First-principles data

## orthorhombic SnSi₃Ge₄ in No. 38, -3% biaxial strain in the (010) plane
GGA-PBE results
maximum first-shell bond length around germanium: 2.594 Å
(010) out-of-plane strain: 1.707 %

## trigonal InGa₃Se₂S₂ in No. 156, +1.2% biaxial strain in the (10-10) plane
PBE+D3(BJ) results
harmonic average of the effective mass of holes over crystal directions: 0.271 m_0
strain energy per atom: 1.158 meV per atom
mean in-plane stress σ∥ (positive = tensile): 0.760 GPa

## monoclinic Mn₂STe in No. 6, +0.75% uniaxial strain along [100]
PET-OMat-S (machine-learned potential) results
remark: doubtful: it relaxed to a cell whose proportions differ from the given one's by over 8%
strain energy per atom: 0.073 meV per atom
tension-positive uniaxial stress: 0.174 GPa

## L10 NiFe in No. 123
r²SCAN results
DOS within ~0.2 eV of EF: 0.595 states/eV per atom
mean Fermi speed: 5.330 10⁵ m/s
spin polarization P close to the Fermi level: -56.19 %
largest atomic spin magnetic moment: 2.951 Bohr magnetons
lab value: NiFe (alloy, Fm-3m): ordered moment = 2.6 μB (for Fe, neutron diffuse scattering)